CaGeSeO6 (P312)
functional: HISS+SOC
calculated band gap: 6.09 eV

YCu4P2 (P42/mnm, tetragonal)
functional: HISS
calculated band gap: 0.00 eV

TiTaW4 (Cmmm, orthorhombic), (100)-oriented surface, 8.9 Å film
functional: hybrid DFT (HSE06)
calculated band gap: 0.00 eV

Nb8Pt, (110)-cut slab, about 14 Å thick
functional: DFT (PBEsol)
calculated band gap: 0.00 eV

Ga8Te3Se5 (Cm), sheet, 2 layers
functional: HSE06+D3
calculated band gap: 1.98 eV

Pd3Te (I-4), (110) surface, 14.4 Å film
functional: hybrid DFT (HSE06)
calculated band gap: 0.00 eV
measured: bulk Pd3Te (phase not stated): band gap 0 eV (a metal, no gap)

Sn4GeC3 (Cm)
functional: DFT (r2SCAN)
calculated band gap: 0.00 eV

Ra2CaSeO6 (Fm-3m)
functional: DFT (r2SCAN)
calculated band gap: 2.67 eV

L12 NbRh3
functional: TM
calculated band gap: 0.00 eV

BaPd2Au (R-3m, rhombohedral)
functional: DFT (LDA)
calculated band gap: 0.00 eV

PtNiZn3 (C2/c), (001) surface, 6.4 Å film
functional: HSE12s+SOC
calculated band gap: 0.00 eV

LaIr2GeP (P4/nmm, tetragonal), (100)-oriented surface, 4.1 Å film
functional: r2SCAN+SOC
calculated band gap: 0.00 eV

BaPtGa (P4/nmm, tetragonal), (100)-oriented surface, 4.6 Å film
functional: HSE12s
calculated band gap: 0.00 eV

ordered MoSSe0.5Te0.5 (Pm, monoclinic), freestanding sheet, 3 layers
functional: TASK
remark: doubtful: the gap is so narrow that the bands may be crossed or inverted
calculated band gap: 0.10 eV

stibnite (Sb2S3), freestanding sheet, 2 layers
functional: rev-vdW-DF2
calculated band gap: 1.19 eV
measured: bulk Sb2S3 (orthorhombic stibnite, Pnma): band gap 1.7 eV (single crystal, optical absorption)

NbMnFeAl (F-43m, cubic), (110)-oriented surface, 4.2 Å film
functional: hybrid DFT (HSE06)
calculated band gap: 0.00 eV

TiMnIrZn (F-43m, cubic), (110)-oriented surface, 4.2 Å film
functional: DFT (LDA)
remark: doubtful
calculated band gap: 0.00 eV

TiRh5Ga4 (P4/mmm, tetragonal), (110)-oriented surface, 8.3 Å film
functional: hybrid DFT (HSE06)
calculated band gap: 0.00 eV

NbNi2Al (P4/mmm, tetragonal), (110)-oriented surface, 9.8 Å film
functional: DFT (PBEsol)
calculated band gap: 0.00 eV
measured: bulk NbNi2Al (Fm-3m): band gap 0 eV (a metal, no gap)

ordered Mg0.5Hg0.25Zn0.25Se (Cm, monoclinic)
functional: GW (G0W0 from r2SCAN)
calculated band gap: 1.54 eV

TaN (I41md)
functional: hybrid DFT (HSE06)
calculated band gap: 1.01 eV
measured: TaN (ε, hexagonal, P-62m): band gap 0 eV (a metal, no gap)

ScNiAl4 (P21/m), (110) surface, 3.8 Å film
functional: r2SCAN+rVV10
calculated band gap: 0.00 eV

Pt2Sn3 (R-3c)
functional: hybrid DFT (HSE06)
calculated band gap: 0.00 eV

IrAg2Zn8 (Immm, orthorhombic), (001)-oriented surface, 17.0 Å film
functional: hybrid DFT (HSE06)
calculated band gap: 0.00 eV

TiO2 (Pnma, orthorhombic), (001)-oriented surface, 4.5 Å film
functional: DFT (PBEsol)
calculated band gap: 2.25 eV
measured: bulk TiO2 (anatase, I41/amd): band gap 3.18 eV

InSb3STe5 (Cm, monoclinic), freestanding sheet, 1 layer
functional: HISS
calculated band gap: 0.94 eV

AlSCl (P3m1, trigonal)
functional: HSE06+D3
calculated band gap: 4.95 eV

Fe3Co4, (001)-cut slab, about 10 Å thick ({100} on the underlying cubic axes), with Ni for the outermost Co
functional: HISS
calculated band gap: 0.00 eV

Mg2Y2Cu (Ibam), (110) surface, 11.5 Å film
functional: WC
calculated band gap: 0.00 eV

CaPtGa2 (Cmcm), (001) surface, 3.5 Å film
functional: BEEF-vdW
calculated band gap: 0.00 eV

Ba3ZnN2O (P4/mmm), (110) surface, 14.4 Å film
functional: HISS
calculated band gap: 1.57 eV

CuAu3Ag2Zn8 (Pm)
functional: WC
calculated band gap: 0.00 eV